{"formula": "Pb5(PO4)3Cl", "sg": "P63/m", "measured": "refractive index = 2.06 (pyromorphite, at 589 nm, single value), size of the birefringence = 0.011 (pyromorphite, at 589 nm)", "xc": "r²SCAN0", "remark": "of the electrons alone, at long wavelengths", "refractive index": 1.94, "birefringence": 0.00175}
{"formula": "FeB-type YPt", "sg": "Pnma", "xc": "hybrid DFT (HSE06)", "lattice constant a [Å]": 7.016, "lattice constant b [Å]": 4.528, "lattice constant c [Å]": 5.556}
{"formula": "Ba5Nb4O15", "sg": "P-3m1", "measured": "static permittivity = 40 (ceramic, at microwave frequencies)", "xc": "DFT (LDA)", "static permittivity": 47.9}
{"formula": "zinc-blende CdTe", "measured": "volume = 34.01 Å³/atom (diffraction)", "xc": "BLYP", "volume [Å³ per atom]": 38.7}